First-principles data

Ga6PSb5 (Pmm2)
functional: DFT (LDA)
remark: doubtful: it includes the strain energy of another functional's geometry
formation energy: -0.16 eV per atom

ZrRuAuZn (I-4m2)
functional: DFT-PBEsol
lowest optical phonon at the zone centre (negative if imaginary): 117.8 cm⁻¹
resistivity from phonons at 300 K (in the basal plane): 37.17 μΩ cm
resistivity from phonons at 300 K (along c): 6.791 μΩ cm
electron-phonon coupling constant λ: 0.266
electrons' mean free path at 300 K: 9.633 nm

Ca2MgN2 (C2/m)
functional: DFT (LDA)
volume: 16.6 Å³ per atom

Y3Sc2InN6 (P4/mmm)
functional: r²SCAN+SOC
theoretical band gap: 0.62 eV

rutile-type ZrO2
functional: HSEsol
theoretical smallest direct gap: 5.245 eV
measured: ZrO2 (monoclinic, P21/c): smallest direct gap 5.3 eV (electron energy loss spectroscopy)

LaIn2Al (P4/mmm)
functional: optB88-vdW
density of states within about 0.2 eV of the Fermi level: 0.499 states/eV per atom

BiSb3Te6 (Pm)
functional: PBE0-1/3
theoretical band gap: 1.25 eV
measured: BiSb3Te6 (alloy, R-3m): band gap 0.17 eV (FTIR absorption edge)

orthorhombic SrPbO3 (Pnma)
functional: mBEEF
theoretical band gap: 0.91 eV
measured: band gap 1.76 eV (optical)

PdNi2Tl (P4/mmm)
functional: BLYP
formation energy: 0.17 eV per atom

Ba2Cd3Ag (R-3m), at the lattice parameters of Ba2Mg3Ag
functional: rev-vdW-DF2
density of states within about 0.2 eV of the Fermi level: 0.884 states/eV per atom

ordered In0.25Ga0.75P (P3m1), (10-10) in-plane biaxial strain of -1.2%
functional: DFT-r2SCAN
remark: without LO-TO splitting
highest zone-center phonon: 394 cm⁻¹

TaS2 (R-3m)
functional: vdW-DF-cx
remark: without LO-TO splitting
highest zone-center phonon: 375 cm⁻¹
measured: TaS2 (2H, P63/mmc): highest zone-centre phonon 400 cm⁻¹ (Raman spectroscopy)

Ga2CO (P-4m2)
functional: PET-OMat-S (machine-learned potential)
bulk modulus: 132 GPa

BiNbO4 (Cmc21)
functional: DFT-r2SCAN
lattice constant a: 3.915 Å
lattice constant b: 15.10 Å
lattice constant c: 5.645 Å
density: 7.282 g/cm³
mean distance to the nearest neighbour: 2.014 Å
shortest distance from Bi to its first shell of neighbours: 2.261 Å
measured: BiNbO4 (phase not stated): density 7.297 g/cm³ (from XRD lattice parameters)

Hg5ZnS5Te (Cm)
functional: PET-OMat-S (machine-learned potential)
volume: 30.0 Å³ per atom

MgCdSSe (P3m1)
functional: WC
volume: 25.5 Å³ per atom